formula & space group & case & theory & volume [Å³/atom] & observed \\
\hline
MoPd2 & I4/mmm & - & TM & 15.0 & - \\
h-BN & P63/mmc & +2.4% uniaxial strain along [1-100] & GFN1-xTB (tight binding) & 9.5 & unstrained BN (P63/mmc): volume 9.04 Å³/atom (diffraction) \\
zinc-blende boron monophosphide & F$\bar{4}$3m & -3% (110) biaxial strain & r²SCAN & 11.0 & unstrained BP (F-43m): volume 11.77 Å³/atom (diffraction) \\
alpha-silver gallate & R$\bar{3}$m & - & r²SCAN & 12.0 & AgGaO2 (Pna21): volume 13.59 Å³/atom (293 K, diffraction) \\
Ag1 Mg2 Pt1 Sb2 & P$\bar{4}$m2 & - & r²SCAN & 21.8 & - \\
ordered AgTe$_{0.5}$S$_{0.5}$ & Cmc2$_1$ & - & mBEEF & 25.6 & - \\
Al1 In3 Ti6 Zn2 & I4mm & - & SevenNet-l3i5 (machine-learned potential) & 17.5 & - \\
Au1 La1 & Cmcm & - & PBEsol & 26.6 & - \\
WHf2S2Se4 & C2 & - & rVV10 & 23.1 & - \\
O4 Pt1 Ru1 & Cmmm & under 2 GPa pressure & optPBE-vdW & 11.0 & - \\
Cu1 Ir3 & Cmmm & - & HSE06 & 13.6 & - \\
Au1 Na1 Rb1 Sb1 & Ama2 & - & PET-OMAD-S (machine-learned potential) & 31.3 & - \\
MgAlB4 & P6/mmm & 1 + 1 superlattice & PBEsol & 8.9 & - \\
Co2 Ga1 Ge1 & Fm$\bar{3}$m & +3% (001) biaxial strain & PBEsol & 12.0 & - \\
Al3 Ge3 Nb2 Ni4 & I4/mmm & - & HSE06 & 13.4 & - \\
alpha-Sr2VO4 & I4/mmm & +2% biaxial strain in the (001) plane & PET-OMat-S (machine-learned potential) & 14.2 & unstrained Sr2VO4 (I4/mmm): volume 13.22 Å³/atom (diffraction) \\
rhombohedral germanium monotelluride & - & -0.5% (0001) biaxial strain & mBEEF & 26.2 & unstrained GeTe (Fm-3m): volume 26.81 Å³/atom (diffraction) \\
Cd3 Hg1 S1 Te3 & P3m1 & - & SOGGA11 & 35.6 & - \\
Cu1 Ir2 Rh2 & Cm & under 5 GPa pressure & HISS & 13.0 & - \\
Bi3 S3 Sb1 Te3 & Pm & - & HSE06+D3(BJ) & 28.0 & - \\
monoclinic aluminium niobate & - & under uniaxial strain of +3% in the [010] direction & PBEsol & 11.9 & - \\
tiemannite (mercuric selenide) & - & -1% (111) biaxial strain & r²SCAN & 29.4 & unstrained HgSe (F-43m): volume 28.07 Å³/atom (diffraction) \\
Ti$_2$AlC MAX phase & - & - & OFR2 & 13.7 & - \\
Rb2KAu3Bi2 & R-3m & at 2 GPa & r²SCAN & 31.0 & - \\